DFT results

Compound & Space group & Case & Functional & Remark & Result & experimental value \\
\hline
rocksalt LiBr & Fm$\bar{3}$m, cubic & - & PET-OMAD-S+D3(BJ) (machine-learned potential) & - & formation energy -1.80 eV per atom & formation enthalpy = -83.9 kcal/mol (NaCl type, 298 K) \\
Hf$_2$Zr$_3$Ti$_2$N$_7$ & C2/m, monoclinic & uniaxially strained by -2% along [001] & PBEsol & - & cell length a 10.51 angstrom; b 3.161 angstrom; unit-cell edge length c 9.247 angstrom; mass per unit volume 8.960 g/cm³; mean distance to the closest neighbouring atom 2.156 angstrom; shortest Zr–X distance (X in the first shell) 2.224 angstrom & - \\
Mn2NCl & R-3m & - & PBEsol & not the ground state & atomic volume 11.8 Å3/atom & - \\
MnFeCo3Ni3 & R-3m & +0.8% biaxial strain in the (0001) plane & SevenNet-0 (machine-learned potential) & - & strain energy per atom 1.226 meV/atom; average in-plane normal stress (+ tensile, − compressive) 2.167 GPa & - \\
YSc4GaN6 & Cm & - & PBEsol & - & atomic volume 11.5 Å3/atom & - \\
D019 Ti$_3$Ga & P6$_3$/mmc, hexagonal & - & MACE-MPA-0 (machine-learned potential) & - & atomic volume 16.4 Å3/atom & volume = 16.54 Å³/atom (diffraction) \\
ordered PbZr$_{0.5}$Ti$_{0.5}$O$_3$ & Pmm2, orthorhombic & shear strain of +3% between the [001] and [100] directions & PBE & - & strain energy per atom 0.304 meV/atom; shearing stress 0.543 GPa & - \\
ZrCl$_4$ & P2/c, monoclinic & uniaxially strained by -1.2% along [100] & PBE+D3(BJ) & - & cell length a 6.249 angstrom; b 7.438 angstrom; unit-cell edge length c 6.199 angstrom; mass per unit volume 2.823 g/cm³; mean distance to the closest neighbouring atom 2.394 angstrom; shortest Zr–X distance (X in the first shell) 2.325 angstrom & ZrCl4 (P2/c): a = 6.361, b = 7.407, c = 6.256 Å (X-ray diffraction, on the paper's own axes); unstrained ZrCl4 (P2/c): density = 2.8 g/cm³ (specific gravity) \\
WMoCSi & P3m1, trigonal & -2% (0001) biaxial strain & PBE & - & atomic volume 12.3 Å3/atom & - \\
Ba$_2$MnFeO$_6$ & P4/mmm, tetragonal & +2% (001) biaxial strain & PBEsol & - & density of states N(E) averaged over approximately E$_F$ ± 0.2 eV 0.297 states/eV per atom; spin polarisation near the Fermi level 57.39 %; maximum site-projected spin moment 2.690 μB; average in-plane normal stress (+ tensile, − compressive) 5.318 GPa & - \\
HgBa2CuO4 & P4/mmm & +1% uniaxial strain along [100] & PBEsol & - & atomic volume 17.9 Å3/atom & - \\
Cd3PAs & Cmme & - & PET-MAD-S 1.6 (machine-learned potential) & - & incompressibility 57 GPa & - \\